With DFT (r2SCAN), we obtain for Rh8Co (space group I4/mmm) (pressurized to 8 GPa) a density of states N(E) averaged over approximately EF ± 0.2 eV of 1.342 states/eV per atom, a spin polarization P close to the Fermi level of 17.76 % and a largest single-site spin moment (m_max) of 1.936 μB. Calculations on Rh3Zn (space group Imm2) with DFT (r2SCAN) yield a unit cell dimension a of 2.721 Å, a b of 8.623 Å, a unit cell dimension c of 4.663 Å, a crystal density of 11.36 g/cm^3, a ⟨dNN⟩ of 2.628 Å and a minimum first-shell coordination distance d_min of Zn of 2.627 Å. Calculations on Co3PdTe8 (space group C2/m) (+1.6% [010] uniaxial strain, lateral dimensions fixed) with DFT (r2SCAN) yield a density of states N(E) averaged over approximately EF ± 0.4 eV of 0.474 states/eV per atom, an E(ε) − E(0) of 2.056 meV/atom and a uniaxial tensile stress (negative in compression) of 1.645 GPa. Calculations on Zr2Ru3CoSi2Ge (space group Amm2) with PET-OMat-S (machine-learned potential) yield a volume of 15 A^3/atom. Calculations on Zn8SeS3Te4 (space group C2) with DFT (r2SCAN) yield an orientationally averaged effective hole mass (harmonic average) of 0.337 mₑ. Calculations on MnSnS4 (space group P2/m) (treated as non-magnetic) with MS2 (remark: doubtful: it includes the strain energy of another functional's geometry) yield a total energy relative to the ferromagnetically initialized calculation of 1799 meV per Mn atom. With MGGAC, we obtain for RbKZnTe (space group F-43m) (constrained to the RbKHgTe lattice) an orientationally averaged effective hole mass (harmonic average) of 0.545 mₑ. With WC, we obtain for Zr3TiC2Pb2 (space group P3m1) a density of states N(E) averaged over approximately EF ± 0.2 eV of 0.482 states/eV per atom. With MS-B86bl, we obtain for Au8In (space group I4/mmm) (remark: doubtful: it includes the strain energy of another functional's geometry) a ΔHf of -0.1 eV/atom. With DFT (LDA), we obtain for TiMnIrPt (space group Pmmm) a ΔHf of -0.6 eV/atom. Calculations on Hg2Zn3S2Se3 (space group Imm2) with WC (remark: doubtful: the gap is so narrow that the bands may be inverted) yield a conduction-band effective mass of 0.05 mₑ. With DFT (r2SCAN), we obtain for fcc Rh (uniaxially strained by +1% along [110]) a volume of 14 A^3/atom. In experiments on unstrained Rh (Fm-3m), the volume is 13.75 Å³/atom (diffraction). Calculations on La2PdZnAs2O2 (space group P-4m2) with MACE-MPA-0 (machine-learned potential) yield a lowest q = 0 optical phonon frequency ν_opt (minus sign if imaginary) of 56.88 cm-1. Calculations on Ta2MoO8 (space group Cmm2) (under biaxial strain of +2.4% in the (100) plane) with PBE0@PBE yield a calculated energy band gap of 3.6 eV. Calculations on FeSbTe (space group P2_1/c) with PET-OMAD-S (machine-learned potential) yield a volume of 20 A^3/atom. Calculations on LaMn2Ge2N (space group Cmmm) with PBEsol+DMFT yield a maximum dynamically screened moment of a d shell in the paramagnetic state of 2.841 μB and a largest equal-time local magnetic moment of any d shell of 3.188 μB.